1. Al2Ga3P4Sb in #5: evGW0@PBEsol calculated bandgap energy 1.4 eV
2. Ru3Ta2La in #123: PET-OMAD-S (machine-learned potential) E_f -0.4 eV atom⁻¹
3. WSiGe in #38: r²SCAN average distance from Ge to its 10 nearest neighbors 2.694 Å
4. SnIn4Te5 in #139: HSE06 calculated bandgap energy 0.0 eV
5. Zr5Ge3 in #69, Sb_Ge defect (9-fold site), 1 of 12 replaced: r²SCAN substitution energy 0.5 eV
6. WNb2Si3Ge3 in #5: AM05 (remark: doubtful: it includes the strain energy of another functional's geometry) E_mix (ref. Nb2WSi6 and Nb2WGe6, both C222) 24.69 meV atom⁻¹
7. Ga5AlP2As4 in #12: MGGAC average DOS within approximately ±0.4 eV of the Fermi level 0.421 states/eV per atom
8. Ni3PdLaB in #191: HSE06 average DOS within approximately ±0.4 eV of the Fermi level 0.334 states/eV per atom
9. L12 InPt3 in #221, Ge_In defect, 1 of 8 replaced: TM average DOS within approximately ±0.4 eV of the Fermi level 0.661 states/eV per atom
10. Zn7Rh in #225, Rh_Zn^0 defect (next to 12 Zn), simulation box of 32 atoms: LDA average DOS within approximately ±0.4 eV of the Fermi level 0.372 states/eV per atom
11. Mo4Ti(0001) slab in #166, thickness t = 18.1 Å: LDA average DOS within approximately ±0.2 eV of the Fermi level 0.663 states/eV per atom
12. Zr2Hf(10-10) slab in #191, thickness t = 8.6 Å: r2SCAN+SOC specific surface energy 2.1 J/m^2
13. Ca3Cu7MgZn in R3m: HSE06 E_f -0.1 eV atom⁻¹
14. PdIrTa10 in #2: HSE06 calculated bandgap energy 0.0 eV
15. GaCuPdHf in #216: r²SCAN average DOS within approximately ±0.4 eV of the Fermi level 0.349 states/eV per atom
16. Al7Ag2Mg3 in #166, Sn_Al defect (7-fold site), 1 of 28 replaced: r²SCAN doped-site bond distance d_avg, averaged over the 7 nearest neighbours 2.839 Å
17. beta-MgMoO4 in C2/m, P substituting for Mg (site 1 of 2), 25% P: PBEsol+DMFT largest paramagnetic-state d-shell local moment at long times 0.849 μ_B, maximum instantaneous local moment of a d shell 1.659 μ_B
18. CoPt4Ni2Cu in P4mm: PBEsol+DMFT largest paramagnetic-state d-shell local moment at long times 1.271 μ_B, maximum instantaneous local moment of a d shell 1.771 μ_B
19. HfTe2 (hafnium ditelluride) in #186, Te_i^0 defect, simulation box of 24 atoms: mBEEF average DOS within approximately ±0.4 eV of the Fermi level 0.366 states/eV per atom
20. CoKCl3(10-10) slab in #194, thickness t = 5.9 Å: HSE06 calculated bandgap energy 4.2 eV
21. Cd5Se3Te2 in #8: HISS calculated largest gap near EF 1.296 eV, calculated energy of the lowest unoccupied state relative to the highest occupied state 1.296 eV [experimental value: CdSe0.6Te0.4 (hexagonal, P63mc): band gap = 1.55 eV (film, optical absorption)]
22. Al2NiIr2MnTi2 in #115, Ag_Ni defect, 1 of 4 replaced: TM average DOS within approximately ±0.4 eV of the Fermi level 0.417 states/eV per atom
23. Sn2TaSSe5 in #156, Ga_Sn defect (next to 6 Se), 1 of 8 replaced: rVV10 substitution energy 0.1 eV
24. ZnCuAuRh(110) slab in #216, thickness t = 10.6 Å: r2SCAN+D3(BJ)+SOC specific surface energy 2.0 J/m^2
25. NiKCs2F6 in #225: AM05 average DOS within approximately ±0.4 eV of the Fermi level 0.309 states/eV per atom, spin polarization near EF 80.46 %, maximum atom-resolved spin moment 0.764 μ_B
26. FeTaB(10-10) slab in #189, thickness t = 20.5 Å: r²SCAN (remark: doubtful: the cells may be in different spin or electronic states, so their differences needn't come from the stated change) electron work function 3.9 eV
27. rock-salt SnTe in Fm-3m, Co substituting for Sn, 1 in 16: PBEsol substitution energy 2.1 eV
28. TiSiO4 in I41md: LDA+U CBM effective mass 2.04 mₑ
29. Ti2Rh4Ni2B in I4/mmm: r²SCAN a 5.547 Å, unit-cell parameter c 7.374 Å, calculated density 9.302 g/cm³, average nearest-neighbor distance 2.136 Å, shortest interatomic contact 1.918 Å
30. Zn8Au3CdCa4 in #8: MACE-MPA-0 (machine-learned potential) bulk modulus B0 52 GPa
31. ZrVI6 in P-31m, neutral I vacancy, 24-atom cell: B1WC (remark: not the ground state) calculated energy of the lowest unoccupied state relative to the highest occupied state 0.842 eV, net μ_spin per cell 8 μ_B, maximum atom-resolved spin moment 2.575 μ_B
32. Pd6AgYO8 in #200, O_i^0 defect, 32-atom simulation cell, with respect to the elemental phases: r2SCAN+rVV10 defect formation energy 2.5 eV